When thorium oxide telluride (ThOTe) (P4/nmm) is calculated with r2SCAN+rVV10, the V/N is 21.7 A^3/atom. Experimentally, it has a volume of 21.27 Å³/atom (100 K, diffraction).